Computed values

When InScSe2 (R-3m) is calculated with hybrid DFT (HSE06), the a is 3.924 angstrom, the lattice parameter c is 23.06 angstrom, the density is 5.146 g cm⁻³, the mean nearest-neighbour distance is 2.856 angstrom and the minimum distance between any two atoms is 2.725 angstrom.
When NbTeBr3 (P2/c) is calculated with r2SCAN+D3(BJ), the a is 6.669 angstrom, the b is 7.180 angstrom and the lattice parameter c is 12.61 angstrom.
When substitutional Li on the Zn site (LiZn) in SnZnSb2 (I-42d) (sublattice concentration 1/8) is calculated with DFT (r2SCAN), the a is 6.298 angstrom, the lattice parameter c is 12.73 angstrom, the average distance from the dopant site to its 4 nearest neighbors is 2.645 angstrom and the ΔV/V (per-atom volumes) is -0.081 %.
When LiNaTe (Pnma) is calculated with hybrid DFT (HSE06), the a is 7.682 angstrom, the b is 4.577 angstrom, the lattice parameter c is 8.312 angstrom, the density is 3.580 g cm⁻³, the mean nearest-neighbour distance is 2.918 angstrom and the minimum distance between any two atoms is 2.802 angstrom. In experiments on LiNaTe (Pnma), a = 7.74 Å (Guinier X-ray powder diffraction, on the paper's own axes).